Simulation summary

With HSE12s, we obtain for HfZrS₄ (C2/m) (uniaxial strain ε = -4.5% along [010]) a calculated E_g (direct) of 1.311 eV. Calculations on cristobalite-like GeSe₂ (I4̄2d) with WC yield a calculated band gap E_g of 1.29 eV. When GeSe2 (amorphous) is measured, the optical gap is 2.24 eV (298 K, approximate). Calculations on Pd₃CuAg₂O₆ (P2/m) with DFT (PBEsol) yield an average volume per atom of 12.7 Å^3/atom. Calculations on In2Al2PSbAs2 (Pm) with DFT (PBEsol) (remark: doubtful) yield a total (electronic + ionic) dielectric constant of 15.6. Calculations on MgZn₂N₂ (P3̄m1) ((0001) in-plane biaxial strain of -1%) with r2SCAN meta-GGA yield an average volume per atom of 10.8 Å^3/atom. Calculations on In₂SnCl₂Br₂ (C2/m) with SCAN+rVV10 yield a harmonic mean of the directional hole effective masses of 0.738 m₀. With PET-OMat-S (machine-learned potential), we obtain for YAu3P (P4mm) a lowest ω_opt(Γ) (< 0 if imaginary) of 47.98 1/cm. Calculations on MgS (P3m1) with r²SCAN+D3(BJ)+SOC yield a calculated E_g (direct) of 4.211 eV. With HSE06 hybrid DFT, we obtain for Ru₅Pt (P6̄m2) (remark: doubtful: it includes the strain energy of another functional's geometry) a formation energy per atom of 0.03 eV per atom. With PET-OMat-S (machine-learned potential), we obtain for Cd₄Te₃O (P4̄3m) an incompressibility of 43 GPa. With r2SCAN meta-GGA, we obtain for KFeO3 (R3) an average volume per atom of 13.0 Å^3/atom. With r2SCAN meta-GGA, we obtain for Ga₃AlN₄ (I4̄2m) (uniaxial strain ε = -3% along [001]) an average lateral strain of 1.095 %. With vdW-DF-cx, we obtain for Ge₃S₂Se₂Te₂ (P3m1) (cell parameters taken from Sn₃S₂Se₂Te₂) a N(E) within ~0.2 eV of E_F of 0.465 states/eV per atom. Calculations on Al₃BN₂P₂ (Cm) with SG4 yield a formation energy per atom of -0.65 eV per atom. Calculations on PNO (I2₁2₁2₁) ((010) in-plane biaxial strain of +2%) with HSE06 hybrid DFT yield a calculated E_g (direct) of 6.985 eV, an elastic strain energy of 5.619 meV atom⁻¹ and an average in-plane normal stress (+ tensile, − compressive) of 3.814 GPa. With HSE06 hybrid DFT, we obtain for SrGeSeO₆ (P312) a calculated band gap E_g of 4.77 eV. With r²SCAN+rVV10, we obtain for ZnReO3 (R-3) (remark: doubtful) a harmonic mean of the directional hole effective masses of 1.280 m₀. With HSE06 hybrid DFT, we obtain for PbLaO₂Br (I4mm) a calculated band gap E_g of 3.93 eV. Calculations on La6AsP3Se2 (C2) (+0.8% biaxial strain in the (100) plane) with HISS+SOC yield a calculated band gap E_g of 0.00 eV. With DFT (PBEsol), we obtain for Rb₄SnPbAs₄ (I222) an effective mass of electrons of 0.16 m₀. With r²SCAN+D3(BJ), we obtain for MgAcGeBr (R3̄m) (P = 1 GPa) a lowest ω_opt(Γ) (< 0 if imaginary) of 39.31 1/cm. Calculations on KScMnCl₆ (P312) with PBEsol+SOC yield a largest atomic spin magnetic moment of 4.436 μ_B and a maximum absolute local orbital moment of 0.003 μ_B. Calculations on Li5GaO4 (P2/m) with MS-PBEl yield a formation energy per atom of -1.83 eV per atom. Calculations on Sc₂PSe (P4/mmm) with DFT (PBEsol) yield a room-temperature resistivity of 17.0 μΩ·cm. Calculations on CaHgI₂ (R3̄m) ((112̄0) in-plane biaxial strain of +1.5%) with PET-OMat-S (machine-learned potential) yield an elastic strain energy of 0.690 meV atom⁻¹ and an average in-plane normal stress (+ tensile, − compressive) of 0.149 GPa. With DFT (PBEsol), we obtain for K₂NbO₃F (I4mm) a formation energy per atom of -2.64 eV per atom. Calculations on AcScTeO6 (P312) (+1% uniaxial strain along [0001]) with MACE-MPA-0+D3(BJ) (machine-learned potential) yield an elastic strain energy of 0.535 meV atom⁻¹ and a uniaxial stress (+ tensile, − compressive) of 1.169 GPa. Calculations on MgZnO₂ (Pmmn) (under biaxial strain of +3% in the (100) plane, other dimensions fixed) with rigid-ion Morse (force field) yield an elastic strain energy of 20.42 meV atom⁻¹ and an average in-plane normal stress (+ tensile, − compressive) of 10.88 GPa. With r2SCAN meta-GGA, we obtain for Ga₃NPAs (Imm2) (cell parameters taken from Al₃NPAs) (remark: without LO-TO splitting) a maximum zone-center phonon frequency (no LO-TO splitting) of 484 1/cm. With r²SCAN+rVV10, we obtain for Ti₂Co (I4/mmm) (P = 8 GPa) an average volume per atom of 13.6 Å^3/atom. Experiment gives Ti2Co (Fd-3m) at ambient pressure a volume of 12.70 Å³/atom (diffraction). Calculations on rock-salt GaP (Fm-3m) with r2SCAN meta-GGA yield an average volume per atom of 16.8 Å^3/atom. Measurements on GaP (F-43m) find a volume of 20.24 Å³/atom (diffraction). With PET-OMat-S (machine-learned potential), we obtain for TiAuZn (P4mm) a formation energy per atom of -0.29 eV per atom.